[MS2] tetragonal BaCuTeF (100) surface (space group P4/nmm), 4.3 Å thick layer: electron affinity = 2.52 eV
[PBE+rVV10L] orthorhombic TiPtSi2 (010) surface (space group Pmn2_1), 10.9 Å thick layer: work function = 4.19 eV
[r²SCAN] orthorhombic Mn3Fe3Ge2 (space group Amm2), substitutional Co impurity at the Mn site (CoMn) (site 1 of 2), 16.7% Co-doped: density of states within about 0.4 eV of the Fermi level = 0.706 states/eV per atom, spin polarisation near the Fermi level = -27.26 %, net spin moment of the cell = 29.49 μB, largest spin moment on one atom = 2.809 μB
[GGA-PBEsol] orthorhombic zinc(II) chloride (space group Pna2_1): electron effective mass = 0.44 m_e
[r²SCAN+rVV10] 3R-MoSSe (space group R3m), sheet, 3 layers: theoretical band gap = 0.30 eV [experiment: MoSSe (Janus 1H monolayer, P3m1): optical gap = 1.75 eV (monolayer, 77 K, photoluminescence)]
[r²SCAN] orthorhombic In2AlAsSb2 (010) surface (space group Imm2), 19.8 Å thick layer: ionization potential = 4.78 eV
[PET-OMAD-S (machine-learned potential)] TaNb2N3 (space group Cm): formation energy = -1.36 eV/atom
[rev-vdW-DF2] trigonal Mo4Cr4CN7 (space group P3m1) (remark: doubtful: it includes the strain energy of another functional's geometry): formation energy = -0.57 eV/atom